Calculated properties

PBE+rVV10L gives an IrCuAl₂(110) slab (space group Cmme, orthorhombic) (4.3 Å thick film) a calculated band gap E_g of 0.00 eV.
In the lab, GeO2 (P42/mnm) shows a band gap of 4.68 eV (rutile, 10 K, optical absorption). GGA-PBE gives rutile GeO₂ (space group P4₂/mnm, tetragonal) a calculated band gap E_g of 1.20 eV.
As measured, bulk SiO2 (quartz, P3121) has a band gap of 9.0 eV (approximate). GGA-PBE predicts that the (010) surface of SiO2 (space group Pna21) (10.7 Å film) has a calculated band gap E_g of 3.73 eV.
DFT-LDA predicts that an ordered InP₀.₄As₀.₄Sb₀.₂(100) slab (space group I4̄m2, tetragonal) (4.3 Å thick film) has a calculated band gap E_g of 1.04 eV.